titanium tantalum nitride TiTaN (P3m1), Zr atom occupying a Ti lattice site, Zr doping level: 16.7% by PBEsol → density of states within about 0.4 eV of the Fermi level 0.341 states/eV per atom
Sc3Pd2In3 (P-62m), Pb substituting for In, 1 in 9 by PBEsol → substitution energy 0.2 eV
Ca₃Bi₃As₂PSe₂S (P1) by r2SCAN → mean electron effective mass 0.92 m_e
Fe2PtNi (I-4m2), (100) surface, 7.3 Å film by PBEsol → net magnetic moment 1.7 μB/atom
Ta₄AuSiC₂ (P-6m2) by r2SCAN → lattice constant a 3.202 Å, lattice constant c 12.86 Å
manganese chromium oxide Mn₄CrO₈ (C2/m), Zn atom occupying a Mn lattice site (site 2 of 3), 1 in every 8 substituted by r2SCAN+rVV10 (remark: not the ground state) → density of states within about 0.4 eV of the Fermi level 0.138 states/eV per atom, spin polarisation near the Fermi level 13.76 %, net spin moment of the cell 31 μB, largest spin moment on one atom 4.161 μB
scandium cobalt silicide Sc₂CoSi₂ (C2/m), (010) face, 7.8 Å thick by r2SCAN → work function 4.1 eV
potassium rhodium telluride KRhTe₂ (R3m) by r2SCAN+rVV10 → calculated widest gap near the Fermi level 0.697 eV, calculated gap between filled and empty levels 0.697 eV
strontium scandium bismuth oxide Sr₂ScBiO₆ (P2₁/c), (010) face, 11.6 Å thick by SCAN+rVV10 → electron affinity 4.5 eV
intermetallic WPt₃Cu₂ (P4/mmm) by r2SCAN → lattice constant a 2.784 Å, lattice constant c 10.93 Å, density 17.57 g/cm³, mean distance to the nearest neighbour 2.662 Å, mean distance from Cu to its 12 nearest neighbours 2.697 Å
scheelite-type potassium perruthenate by HSE06 → density of states within about 0.4 eV of the Fermi level 0.006 states/eV per atom, largest spin moment on one atom 0.446 μB; vs experiment: ordered moment 0.57 μB (for Ru, estimated from a single weak magnetic reflection, at 3.5 K, by neutron diffraction, on a powder)
gallium aluminum sulfide GaAlS₃, 2D sheet by PBEsol → ionization energy 6.8 eV